Computed values

| Formula | Symmetry | Case | Theory | Remark | Result | measured |
|---|---|---|---|---|---|---|
| rhombohedral Al4IrNiRh2 | R-3m, No. 166 | neutral V_{Ir} defect, cell size N_atoms = 32 | vdW-DF-cx | - | density of states within about 0.4 eV of the Fermi level 0.424 states/eV per atom | - |
| YHI2 | R3m | - | rVV10 | - | theoretical band gap 2.68 eV | - |
| cubic Cr4S8Sn (001) | F-43m, No. 216 | 15.0 Å thick film | LDA | - | density of states within about 0.2 eV of the Fermi level 0.306 states/eV per atom; spin polarisation near the Fermi level 73.00 %; largest spin moment on one atom 2.865 μB | - |
| rhombohedral O9Te4 | R-3, No. 148 | Sb_{Te} defect (6-fold site), 1/8 substitution | rev-vdW-DF2 | doubtful: the moment doesn't fit the electron count, so bands are partly filled on this k-mesh | net spin moment of the cell 0.895 μB; largest spin moment on one atom 0.055 μB | - |
| tetragonal As2BaRuTa | I-4m2, No. 119 | Sb_{As} defect, 1/10 substitution | HSE | - | density of states within about 0.4 eV of the Fermi level 0.364 states/eV per atom | - |
| fcc palladium | - | Sb_{Pd} defect, 1/27 substitution | r2SCAN+SOC | - | density of states within about 0.4 eV of the Fermi level 1.441 states/eV per atom | - |
| trigonal In5La3Ni | P31m, No. 157 | - | HSE | - | density of states within about 0.4 eV of the Fermi level 0.382 states/eV per atom | - |
| tetragonal NpAs2 (neptunium diarsenide) | P4/nmm, No. 129 | - | LDA | - | density of states within about 0.2 eV of the Fermi level 2.483 states/eV per atom; spin polarisation near the Fermi level 85.37 %; largest spin moment on one atom 2.919 μB | ordered moment 1.45 μB (ZrSiS type, for Np) |
| orthorhombic Ge2SbSr5 | Fmmm, No. 69 | neutral V_{Sr} defect (9-fold site), relative to the pure elements, supercell of 32 atoms | PET-OMat-S (machine-learned potential) | - | defect formation energy 1.41 eV | - |
| tetragonal In4SbSe3 (100) | I4/mmm, No. 139 | 5.9 Å thick film | r²SCAN | - | density of states within about 0.2 eV of the Fermi level 0.256 states/eV per atom | - |
| Fe2Al | I41/amd | (110) surface, 7.6 Å film | MEAM (force field) | - | surface energy 1.99 J/m² | - |
| ZrPt4S5Se5 | Cm | - | SevenNet-l3i5+D3(BJ) (machine-learned potential) | - | energy of formation -0.62 eV per atom | - |
| trigonal PdPtSn | P31m, No. 157 | neutral Pt_{Sn} defect (next to 6 Pd and 3 Pt), cell size N_atoms = 27 | GGA-PBEsol | - | density of states within about 0.4 eV of the Fermi level 0.447 states/eV per atom | - |
| monoclinic BiF8FeSb | Cm, No. 8 | - | GGA-PBEsol | - | largest spin moment on one atom 3.452 μB; energy of mixing from FeBi2F8 and FeSb2F8 in the C2/m structure 6.657 meV/atom | - |
| CaIn2S4 | I422 | - | HSE | - | density 3.823 g/cm³; mean distance to the nearest neighbour 2.567 Å; lattice constant a 7.323 Å; lattice constant c 6.446 Å; mean distance from S to its 2 nearest neighbours 2.473 Å | CaIn2S4 (spinel, Fd-3m): density 4.1 g/cm³ |
| orthorhombic SrSnO3 (strontium stannate) | Cmcm, No. 63 | Si_{Sn} defect, 1/6 substitution | r²SCAN | - | substitution energy -1.52 eV | - |
| monoclinic Al3CuY2 (010) | Cm, No. 8 | 4.4 Å thick film | HSE | - | work function 4.02 eV | - |
| Zr3N | R-3c | (10-10) surface, 8.1 Å film | GGA-PBEsol | - | density of states within about 0.2 eV of the Fermi level 0.902 states/eV per atom | - |
| orthorhombic silver aluminate | - | P_{O} defect (3-fold site), 1/16 substitution | optPBE-vdW | doubtful | theoretical widest gap near the Fermi level 0.292 eV | undoped AgAlO2 (Pna21): band gap 2.95 eV (powder) |
| YPdAuIn | F-43m | (110) surface, 4.8 Å film | GGA-PBEsol | doubtful | density of states within about 0.2 eV of the Fermi level 0.623 states/eV per atom | - |
| orthorhombic Ag3Ba5 | Fmmm, No. 69 | Mg_{Ag} defect (10-fold site), 1/12 substitution | MACE-MPA-0 (machine-learned potential) | - | substitution energy 0.39 eV | - |
| tetragonal Ga3HfNi4 | P4/mmm, No. 123 | - | r²SCAN | - | reflectance at 589 nm 46.70 %; refractive index at 193 nm 1.579; extinction coefficient at 193 nm 2.292 | - |
| monoclinic ordered AgAlS0.5Te1.5 | C2, No. 5 | P_{S} defect, 1/6 substitution | vdW-DF3-opt2 | - | theoretical widest gap near the Fermi level 1.009 eV; theoretical gap between filled and empty levels 0.000 eV | - |
| orthorhombic Co5Ge2NiSi4 | Pmm2, No. 25 | - | GGA-PBEsol | - | density of states within about 0.4 eV of the Fermi level 0.607 states/eV per atom; spin polarisation near the Fermi level -8.94 %; largest spin moment on one atom 0.440 μB | - |